| compound | symmetry | case | theory | remark | result | measured |
|---|---|---|---|---|---|---|
| Cd3 S1 Se2 | #9 | - | r2SCAN | doubtful: it includes the strain energy of another functional's geometry | ΔE vs. Imm2 order -0.364 meV atom⁻¹ | - |
| Bi1 Ge1 S4 Sb1 | #119 | - | optB88-vdW | - | enthalpy of formation -0.35 eV atom⁻¹ | - |
| Al2 Cu1 Pt1 Ru2 | #115 | fixed Co$_2$PtCuAl$_2$ cell | PBEsol | - | density of states within about 0.2 eV of the Fermi energy 1.149 states/eV per atom | - |
| triiron nitride | #182 | - | RPBE | - | density of states within about 0.2 eV of the Fermi energy 0.756 states/eV per atom; spin polarisation in the vicinity of the Fermi level -50.52 %; highest spin moment of any atom 2.127 Bohr magnetons | ordered moment 2 μB (powder, for Fe, SQUID magnetometry) |
| Fe1 N6 Sc5 | #164 | - | PBEsol | doubtful | density of states within about 0.4 eV of the Fermi energy 0.310 states/eV per atom; highest spin moment of any atom 0.000 Bohr magnetons; spin polarisation in the vicinity of the Fermi level -77.34 % | - |
| Al1 As2 In2 P1 | #156 | - | WC | - | electron effective mass m* 0.04 m_e | - |
| Hg2 Mg2 S3 Se1 | #156 | - | SevenNet-l3i5 (machine-learned potential) | - | cell volume per atom 26.0 Å^3/atom | - |
| Co2 Cu1 | #164 | - | r2SCAN | - | magnetic moment 1.16 μB per atom | - |
| S6 Ti1 V1 Zr1 | - | nanosheet | PBE | - | magnetic moment 0.10 μB per atom | - |
| Be3 Cd1 S1 Se3 | #160 | - | PBEsol | - | electron effective mass m* 0.82 m_e | - |
| NiSi2 | Fm-3m | +3% biaxial strain in the (001) plane, other dimensions held | SCAN | - | density of states within about 0.2 eV of the Fermi energy 0.300 states/eV per atom; Fermi velocity averaged over the Fermi surface 7.120 10⁵ m/s | - |
| GeSi5N8 | I-4 | - | MACE-MPA-0 (machine-learned potential) | - | cell volume per atom 10.1 Å^3/atom | - |
| Bi1 Nb1 O6 Sr2 | #38 | - | LDA | - | unit cell dimension a 8.068 Å; b 6.114 Å; lattice constant c 6.417 Å; density ρ 6.013 g/cm^3; ⟨d$_{NN}$⟩ 2.070 Å | - |
| Au1 Cu1 Sn2 | #164 | uniaxial strain ε = +0.75% along [1$\bar{1}$00] | PBE | doubtful: the k-mesh, or the interpolation on it, may be too coarse | density of states within about 0.2 eV of the Fermi energy 0.339 states/eV per atom; Fermi velocity averaged over the Fermi surface 11.02 10⁵ m/s | - |
| gallium nitride | - | -1.2% equibiaxial strain in (11$\bar{2}$0) | Stillinger-Weber (force field) | - | strain-induced change in total energy 4.021 meV atom⁻¹; average in-plane normal stress (+ tensile, − compressive) -4.696 GPa | - |
| Ni2 Sc2 Sn1 | #127 | ε = +1.5% along [001], all other strain components zero | LDA | - | density of states within about 0.2 eV of the Fermi energy 0.702 states/eV per atom | - |